## ScSbO3 (R3m)
r²SCAN results
net magnetic moment: 0.00 μB per atom

## rubidium beryllium phosphide RbBeP (P4/nmm)
r2SCAN+rVV10 results
formation energy: -0.45 eV per atom

## Zr2Ge2PS (P4mm)
r²SCAN results
bulk modulus: 126 GPa

## strontium lead copper sulfide Sr4Pb3Cu2S8 (C2/m)
r²SCAN results
formation energy: -1.41 eV per atom

## thallium chromium telluride TlCrTe2 (R-3m)
r2SCAN+rVV10 results
bulk modulus: 43 GPa

## CoHPO3·H2O (Pmn21)
r2SCAN+U+rVV10 results
volume: 10.8 Å³ per atom
experiment: CoPH3O4 (Pca21): volume 10.02 Å³/atom (diffraction)

## vanadium palladium carbide V4Pd2C3 (P-3m1)
DFT-LDA results
net magnetic moment: 0.00 μB per atom

## ZnCrO4 (Cmcm)
r2SCAN+rVV10 results
shear modulus: 45 GPa
Young's modulus: 115 GPa

## InKGe4Se6S4 (I-4)
r2SCAN+rVV10 results
density: 3.19 g/cm³
energy above competing phases: 40 meV/atom
cohesive energy: 3.51 eV/atom

## ordered Ta0.5Nb0.5W (Fm-3m)
r²SCAN results
shear modulus: 73 GPa
Young's modulus: 199 GPa

## Sr (Fm-3m), (331) surface
r2SCAN+rVV10 results
remark: perhaps lowered by a distortion
surface energy: 0.51 J/m²

## Na2Si2O5 (Pbam)
r²SCAN results
density: 2.68 g/cm³
energy above competing phases: 108 meV/atom
cohesive energy: 5.47 eV/atom
experiment: Na2Si2O5 (low-temperature form, P21/c): density 2.57 g/cm³

## Ti7CaBa31SiN32 (P1)
r2SCANh results
formation energy: -1.00 eV per atom

## palladium gallium silicide Pd2GaSi (P21), (10-2) surface
r²SCAN results
work function: 4.76 eV

## strontium erbium niobium oxide Sr2ErNbO6 (C2/m), (11-1) surface
r²SCAN results
remark: 4f levels left out
ionization potential: 4.66 eV

## lithium magnesium gallium telluride Li2Mg5Ga4Te12 (Pc)
HSE results
computed band gap: 2.42 eV

## Sr2SF2 (I4/mmm)
r2SCAN+rVV10 results
formation energy: -3.49 eV per atom

## ThAlY3Ge3O14 (R-3m)
HSE results
computed least direct gap: 5.61 eV
computed band gap with spin-orbit coupling: 5.33 eV

## tantalum arsenide Ta5As4 (I4/m)
r²SCAN results
formation energy: -0.60 eV per atom

## titanium telluride Ti23Te10 (C2/m)
GGA-PBEsol results
bulk modulus: 87 GPa

## barium mercury selenide BaHgSe2 (Pmc21), (010) surface
r2SCAN+rVV10 results
surface energy: 0.55 J/m²

## Cs3TaO4 (Pnma), interstitial H
derived from HSE06, and from the study of a defect (r2SCAN, against HSE06's band edges) results
formation energy of H⁺ at hydrogen's donor level: 1.46 eV

## intermetallic MnFeCo2 (P4/nmm)
r²SCAN results
net magnetic moment: 0.00 μB per atom

## NaCsSbClF6 (Cmc21)
r²SCAN results
net magnetic moment: 0.00 μB per atom